Within PET-OMAD-S (machine-learned potential), TlSe-type InGaSe2 (I4/mcm) (-1.5% biaxial strain in the (100) plane) is found to have an average volume per atom of 24.2 Å3/atom.

Cd4SSe2Te (#6) (+0.75% biaxial strain in the (010) plane) was studied in DFT (PBEsol), where its average volume per atom equals 28.8 Å3/atom.

rock-salt MgS (Fm-3m) (-1% biaxial strain in the (001) plane) was studied in DFT (PBEsol), where its average volume per atom equals 17.1 Å3/atom. Experimentally, unstrained MgS (Fm-3m) has a volume of 17.61 Å³/atom (diffraction).

Within DFT (PBEsol), Cl4Fe3Ga3N4 (#44) (+0.8% biaxial strain in the (001) plane) is found to have an average volume per atom of 14.5 Å3/atom.